Simulation summary

| Formula | Space group | Case | Functional | Remark | Highest phonon wavenumber at q = 0 (without LO–TO splitting) [1/cm] | lab value |
|---|---|---|---|---|---|---|
| ordered Ga₀.₅In₀.₅P | P-4m2, no. 115 | - | PBEsol | without LO-TO splitting | 355 | Ga0.5In0.5P (alloy, F-43m): highest zone-centre phonon 372 cm⁻¹ (infrared transmission) |
| Si1 W1 | P-6m2, no. 187 | - | PBEsol | without LO-TO splitting | 412 | - |
| Mo3Ag | Pm-3m | - | PET-OMAD-S (machine-learned potential) | without LO-TO splitting | 237 | - |
| diberyllium carbide | Fm-3m, no. 225 | -1.5% biaxial strain in the (001) plane | PBEsol | without LO-TO splitting | 748 | - |